DFT results

Pt2S3Se, P substituting for S (site 3 of 3) in a sheet, 1 in 18; PBEsol; substitution energy 1.10 eV
ScSe [P6₃/mmc, no. 194]; LDA; density of states within about 0.4 eV of the Fermi level 0.452 states/eV per atom
GdV₄Mn₃O₁₂ [Im3̄, no. 204], nickel replacing manganese, sublattice concentration 1/6; PBEsol; substitution energy 0.90 eV
RbKH₂I₄ [I422, no. 97]; HSE06; density 3.473 g/cm³; mean distance to the nearest neighbour 2.380 Å; lattice constant a 8.155 Å; lattice constant c 9.120 Å; mean distance from K to its 8 nearest neighbours 3.804 Å; mean distance from Rb to its 8 nearest neighbours 3.804 Å
Ba₂H₂BrCl₃ [Pm, no. 6]; evGW@r²SCAN; calculated band gap 8.45 eV
Ni₂SeTe₂(010) slab [P1̄, no. 2], 10.6-Å-thick slab; PBEsol; surface energy 0.78 J/m²
Sn₄GeTe₅ [I4, no. 79]; PBEsol (remark: doubtful: the gap is so narrow that the bands may be inverted); mean electron effective mass 0.12 electron masses
HfNbMn₂ [P4/mmm, no. 123], zirconium replacing niobium, sublattice concentration 1/8; PBEsol; density of states within about 0.4 eV of the Fermi level 0.916 states/eV per atom; spin polarisation near the Fermi level -19.27 %; largest spin moment on one atom 0.335 μB
2H-NbS₂ [P6₃/mmc, no. 194]; PBEsol+DMFT; largest lasting moment of a d shell in the paramagnet 0.249 μB; largest instantaneous moment of a d shell 1.692 μB
Cu2Sb-type MnAlGe [P4/nmm], Si substituting for Al, 1 in 8; PBEsol+DMFT; largest lasting moment of a d shell in the paramagnet 2.163 μB; largest instantaneous moment of a d shell 2.713 μB
SnGe3 [Cmcm], neutral Sn vacancy, 32-atom cell; LDA; density of states within about 0.4 eV of the Fermi level 0.184 states/eV per atom
Pd₆Ga₈Al [R3̄, no. 148], neutral palladium monovacancy, 30-atom cell, chemical potentials of the pure elements; r²SCAN+SOC (remark: doubtful: it includes the strain energy of another functional's geometry); formation energy 1.85 eV
Ga₈PAs₇ [R3, no. 146]; HSE06; calculated gap between filled and empty levels 0.151 eV
InAlAsSb(110) slab [Pmn2₁, no. 31], 11.2-Å-thick slab; N12-SX; calculated band gap 1.66 eV
NiBi₂F₈ [C2/m, no. 12]; HSE06 (remark: not the ground state; doubtful: it includes the strain energy of another functional's geometry); formation energy -2.33 eV per atom
ZnO [I4cm, no. 108]; PBEsol; volume 13.2 Å³ per atom [measured: ZnO (P63mc): volume = 11.90 Å³/atom (293 K, diffraction)]
stannite Cu₂CdSnSe₄ [I4̄2m, no. 121], nickel replacing copper, sublattice concentration 1/8; r2SCAN; lattice constant a 5.846 Å; lattice constant c 11.47 Å; mean distance from the doped site to its 4 nearest neighbours 2.368 Å; change in volume per atom -0.239 %
Hf₂RuRh(110) slab [P4/mmm, no. 123], 9.1-Å-thick slab; vdW-DF3-opt2; surface energy 2.04 J/m²
ScV₂(101) slab [I4/mmm, no. 139], 9.0-Å-thick slab; HSE06; calculated band gap 0.00 eV
TiCoGeSi(100) slab [Pmn2₁, no. 31], 7.6-Å-thick slab; PBEsol; density of states within about 0.2 eV of the Fermi level 0.777 states/eV per atom
NbNi₇ [P6̄m2, no. 187], neutral nickel monovacancy (site 3 of 3), 24-atom cell, Nb-rich growth conditions; PBEsol; formation energy 1.57 eV
TiNbCo₂Pt₂Al₂ [C222, no. 21]; LDA (remark: doubtful: it includes the strain energy of another functional's geometry); formation energy -0.65 eV per atom
La2MnIr3 [R-3m], Ag substituting for Ir, 1 in 12; PBEsol; substitution energy 1.14 eV
CoPt₂Pd(112̄0) slab [R3̄m, no. 166], 8.1-Å-thick slab; r2SCAN; net magnetic moment 0.85 μB per atom